Computed values

compound, space group, system, theory, computed band gap Eg [eV], expt.
La4Pd2Zn2BC, "I4/mmm, tetragonal", +1.2% [100] uniaxial strain, HSE, 0.00, -
Re2N, "P63/mmc, hexagonal", -, HSE, 0.00, -
Fr4ZnSb2, "R-3m, rhombohedral", -, HISS+SOC, 1.08, -
Be2Sn2P3As, C2, "+2.4% biaxial strain in the (001) plane, other dimensions held", DD-r²SCANH, 1.51, -
MgCdZn2O4, "Amm2, orthorhombic", -, HSE, 2.29, -
HfAuZn2, "F-43m, cubic", -, HSE12, 0.00, -
GaAlIn2As4, "P2/m, monoclinic", -, r²SCAN, 0.00, -
Ti4SnGeAs2Te4, "I-42m, tetragonal", at a pressure of 6 GPa, r²SCAN+D3(BJ), 0.00, -
CaTi2Pt2, "I4/mmm, tetragonal", -, rVV10, 0.00, -
Cs2HfCl4Br2, "C2/m, monoclinic", -, r²SCAN, 4.16, -
CuAgSe4O10, P-1, -, HISS, 2.44, -
fergusonite LaNbO4, -, -, rMGGAC, 4.20, "band gap 4.35 eV (monoclinic fergusonite, powder, UV-vis diffuse reflectance)"
TaNb2, "P4/mmm, tetragonal", -, BEEF-vdW, 0.00, -
LaPtIrP2, "I-4m2, tetragonal", -, SCAN, 0.00, -
ordered Sr0.5Ca0.5O, "I41/amd, tetragonal", -1.5% [110] uniaxial strain, HSEsol, 4.90, -
CsRbCd2P2, P4mm, -, r²SCAN+D4+SOC, 0.82, -
Cu3Sn4, "C2/m, monoclinic", -, mTASK, 0.00, -
SrAgAsO4, "Cmcm, orthorhombic", at the lattice parameters of CaAgAsO4, HSE, 3.16, -
Mg4CdTe5, I-4m2, -, HSE, 2.80, -
ordered MgTe0.5Se0.5, "P4/mmm, tetragonal", 3/3 superlattice, SOGGA11-X, 2.99, -
BN, "Fmm2, orthorhombic", under biaxial strain of +2% in the (010) plane, HSE, 4.50, "unstrained BN (hexagonal (α-BN), P63/mmc): band gap 6.0 eV (approximate)"
MgO, -, -1% [001] uniaxial strain, evGW0@r²SCAN, 8.24, "unstrained MgO (cubic, Fm-3m): band gap 7.5 eV"
Cd2Hg2SSe2Te, Amm2, -, WC, 0.00, -
SrV2O6, C2/m, -, LDA, 2.78, -
InGa2AlSb4, "Amm2, orthorhombic", -, HSE, 0.72, -
RuO4, "C2/c, monoclinic", at a pressure of 6 GPa, HSE06+D3, 3.48, -
AlIn3Ge2S2, "C2, monoclinic", -, HSE, 1.01, -
Na2LiAg3C6, "R32, rhombohedral", -, DD-RSH-CAM, 4.39, -
MgYPt2, "P4/mmm, tetragonal", -, HSEsol+SOC, 0.00, -
AlB2-type ZrB2, "P6/mmm, hexagonal", under biaxial strain of -1% in the (10-10) plane, SCAN, 0.00, -
CaAg2Ge2, "I4/mmm, tetragonal", "uniaxial [110] strain of +2%, laterally clamped", HSE, 0.00, -
Ni2CuPb, "I4/mmm, tetragonal", -, r²SCAN, 0.00, -